Calculated properties

rhombohedral FeV3(PO4)6 (R3, No. 146)
functional: r2SCAN+U
V/N: 13 Å^3/atom

monoclinic Sr7Mn4O12 (strontium manganese oxide) (P21/c, No. 14)
functional: r2SCAN+U
V/N: 15 Å^3/atom
measured: volume 14.66 Å³/atom (diffraction)

tetragonal Mn-Pd-Au compound Mn4Pd3Au8 (P4/mmm, No. 123)
functional: r2SCAN meta-GGA
V/N: 17 Å^3/atom

tetragonal Rb4Ca3Cl10 (rubidium calcium chloride) (I4/mmm, No. 139)
functional: r2SCAN+rVV10
V/N: 31 Å^3/atom

orthorhombic RbCuTiSe2S (Cmcm, No. 63)
functional: r2SCAN meta-GGA
V/N: 23 Å^3/atom

trigonal RbTmSnBr6 (rubidium thulium tin bromide) (P312, No. 149)
functional: r2SCAN+rVV10
V/N: 38 Å^3/atom

tetragonal Sc2FePdC (scandium iron palladium carbide) (P4/mmm, No. 123)
functional: r2SCAN meta-GGA
V/N: 15 Å^3/atom

hexagonal BaTiS3 (P63/mmc, No. 194)
functional: r2SCAN meta-GGA
V/N: 23 Å^3/atom
measured: volume 22.92 Å³/atom (diffraction)

rhombohedral Rh10BP4 (R-3m, No. 166)
functional: r2SCAN meta-GGA
V/N: 14 Å^3/atom

orthorhombic La-Co-In compound La8Co2In3 (Pmn21, No. 31)
functional: r2SCAN meta-GGA
V/N: 29 Å^3/atom

KSbO(OH)4 (P-1)
functional: r2SCAN meta-GGA
V/N: 11 Å^3/atom

monoclinic LaCu3P2 (lanthanum copper phosphide) (C2/m, No. 12)
functional: r2SCAN meta-GGA
V/N: 16 Å^3/atom

rhombohedral NaLiCa2F6 (sodium lithium calcium fluoride) (R3, No. 146)
functional: r2SCAN meta-GGA
V/N: 13 Å^3/atom

rhombohedral Rb2CaMnBr6 (rubidium calcium manganese bromide) (R-3, No. 148)
functional: r2SCAN+U+rVV10
V/N: 32 Å^3/atom

CaCu2Zn2 (I4/mmm)
functional: r2SCAN meta-GGA
V/N: 17 Å^3/atom

orthorhombic Fe6AlSi (iron aluminum silicide) (Cmmm, No. 65)
functional: r2SCAN meta-GGA
V/N: 12 Å^3/atom

tetragonal Ra3InS4Cl (I4/mcm, No. 140)
functional: r2SCAN+rVV10
V/N: 30 Å^3/atom

hexagonal Zr-Ir-Pt-Zn compound Zr3IrPt2Zn3 (P-62m, No. 189)
functional: r2SCAN meta-GGA
V/N: 17 Å^3/atom

Li2Sr4Al2Ta2ON8 (P21/c)
functional: r2SCAN meta-GGA
V/N: 15 Å^3/atom

Tl3La3ZrS8 (R-3m)
functional: r2SCAN+rVV10
V/N: 29 Å^3/atom

MnAs4 (C2/m)
functional: r2SCAN meta-GGA
V/N: 21 Å^3/atom

orthorhombic Ba4Au3Ge (barium gold germanide) (Pmm2, No. 25)
functional: r2SCAN meta-GGA
V/N: 34 Å^3/atom

orthorhombic Ra2AmMoO6 (radium americium molybdenum oxide) (Fmmm, No. 69)
functional: r2SCAN+U
V/N: 16 Å^3/atom

monoclinic LaEuBr4 (lanthanum europium bromide) (C2/c, No. 15)
functional: r2SCAN+rVV10
V/N: 31 Å^3/atom

rhombohedral Na2LiBiCl6 (sodium lithium bismuth chloride) (R3, No. 146)
functional: r2SCAN+rVV10
V/N: 25 Å^3/atom

monoclinic Ag-Au-Sn compound Ag2Au6Sn (C2/m, No. 12)
functional: r2SCAN meta-GGA
V/N: 18 Å^3/atom

orthorhombic C12H6N2O4Pb (Pmn21, No. 31)
functional: r2SCAN+rVV10
V/N: 10 Å^3/atom

tetragonal Sr2MgPt3As4 (strontium magnesium platinum arsenide) (P-4m2, No. 115)
functional: r2SCAN meta-GGA
V/N: 21 Å^3/atom

cubic Tl4Pa3NpO12 (thallium protactinium neptunium oxide) (Im-3m, No. 229)
functional: r2SCAN meta-GGA
V/N: 17 Å^3/atom

orthorhombic V3PdN (vanadium palladium nitride) (Cmcm, No. 63)
functional: r2SCAN meta-GGA
V/N: 12 Å^3/atom

monoclinic Rb2Zn2Si8O19 (C2, No. 5)
functional: r2SCAN meta-GGA
V/N: 14 Å^3/atom

monoclinic C6H15CdN9O3 (Cc, No. 9)
functional: r2SCAN+rVV10
V/N: 9 Å^3/atom
measured: volume 9.57 Å³/atom (296 K, diffraction)